DFT results

compound, space group, case, observed, method, remark, result
orthorhombic Cr3CAs(110) slab, "Cmcm, No. 63", 8.4 Å thin film, -, hybrid DFT (HSE06), not the ground state, "near-Fermi-level density of states (DOS, window half-width ≈ 0.2 eV) 0.269 states/eV per atom; spin polarisation near the Fermi level 30.81 %; highest spin moment of any atom 3.239 μB"
monoclinic NiCu2Al, "Cm, No. 8", "v_Al⁰, 36-atom supercell, referenced to the pure elements", -, r2SCAN+rVV10, -, formation enthalpy 1.20 eV
orthorhombic WAlO4(010) slab, "Cmmm, No. 65", 13.3 Å thin film, -, optB86b-vdW, -, "near-Fermi-level density of states (DOS, window half-width ≈ 0.2 eV) 0.359 states/eV per atom"
Ti2GaGe3, -, "(010) film, about 11 Å thick (on the ordered crystal's own axes), with Hf for the outermost Ti", -, DFT (PBEsol), -, mean nearest-neighbour (NN) spacing 2.616 angstrom; thickness between the outermost atoms 9.596 angstrom; dNN between a substituted site and the rest of the film 2.666 angstrom
SnS2, I41/amd, "Pb substituting for Sn, 1 in 8", -, hybrid DFT (HSE06), doubtful: it includes the strain energy of another functional's geometry, substitutional energy 1.42 eV
MnFeCo2Ni4, P4mm, "neutral Fe-on-Mn antisite, 32-atom cell, from the pure elements", -, DFT (PBEsol), -, formation enthalpy -0.16 eV
monoclinic Sc3Hf2N4(001) slab, "C2/m, No. 12", 6.7 Å thin film, -, r2SCAN+SOC, -, "near-Fermi-level density of states (DOS, window half-width ≈ 0.2 eV) 0.591 states/eV per atom"
trigonal CsMnBiCl6, "P312, No. 149", "Cl_i⁰, 27-atom supercell, referenced to the pure elements", -, DFT (r2SCAN), -, formation enthalpy -0.16 eV
CaAuSb, -, "(10-10)-oriented film, roughly 8 Å in thickness, outermost Au sites occupied by In", -, DFT (PBEsol), -, "near-Fermi-level density of states (DOS, window half-width ≈ 0.2 eV) 0.619 states/eV per atom"
Ca2C2At, C2/c, "(010) surface, 8.5 Å film", -, DFT (PBEsol), -, work function 2.40 eV
orthorhombic HgO, -, "Se_O, site fraction 1/16", undoped HgO (Pnma): band gap 2.2 eV, M08-HX, -, calculated maximum gap around the Fermi energy 4.568 eV; calculated energy gap between occupied and unoccupied states 4.568 eV
arsenopyrite-type FeSbS, -, -, volume 16.59 Å³/atom (diffraction), DFT (PBEsol), -, V/N 16.0 Å^3/atom
tetragonal TiAgZn6, "P4/mmm, No. 123", "Zr_Ti, site fraction 1/4", -, r2SCAN+SOC, -, "near-Fermi-level density of states (DOS, window half-width ≈ 0.4 eV) 0.332 states/eV per atom"
orthorhombic KBa2BiO5, "Immm, No. 71", -, -, hybrid DFT (HSE06), -, calculated maximum gap around the Fermi energy 3.075 eV; calculated energy gap between occupied and unoccupied states 3.075 eV
Hf5Te4, I4/m, "Ag substituting for Hf (13-fold site), 1 in 15", -, DFT (r2SCAN), -, "near-Fermi-level density of states (DOS, window half-width ≈ 0.4 eV) 0.574 states/eV per atom"
ferroelectric LiTaO3, "R3c, No. 161", "Ga_Ta, Ga doping level: 12.5%", -, DFT (PBEsol), -, net μ_spin per cell 2 μB; highest spin moment of any atom 0.471 μB
rhombohedral FeCo2Ni(11-20) slab, "R3m, No. 160", 4.9 Å thin film, -, DFT (r2SCAN), -, surface energy 2.47 J m-2
Ir2Co5, C2/m, "(001) surface, 5.6 Å film", -, DFT (PBEsol), -, work function 4.80 eV
triclinic Al16P10SiAs5, "P1, No. 1", closely spaced dopants, -, DFT (r2SCAN), doubtful, defect pairing energy (negative when pairing is favourable) -0.539 eV
cubic SrCa7, "Fm-3m, No. 225", "K_Sr, site fraction 1/4", -, r2SCAN-L, doubtful: it includes the strain energy of another functional's geometry, substitutional energy 0.61 eV
monoclinic AuSn3Sb, "P21/c, No. 14", -, -, DFT (LDA), -, "near-Fermi-level density of states (DOS, window half-width ≈ 0.4 eV) 0.416 states/eV per atom"
tetragonal AgZn2GaO4(100) slab, "I-42m, No. 121", 9.6 Å thin film, -, HISS, -, calculated minimum direct energy gap 2.749 eV
HfVS2Se2, -, "Va_V⁰ in a sheet, periodic cell with 36 atoms", -, hybrid DFT (HSE06), -, "near-Fermi-level density of states (DOS, window half-width ≈ 0.4 eV) 0.165 states/eV per atom; spin polarisation near the Fermi level 8.89 %; net μ_spin per cell 4.936 μB; highest spin moment of any atom 1.613 μB"
Al6P5Sb, C2, "(100) surface, 11.8 Å film", -, hybrid DFT (HSE06), -, calculated minimum direct energy gap 1.518 eV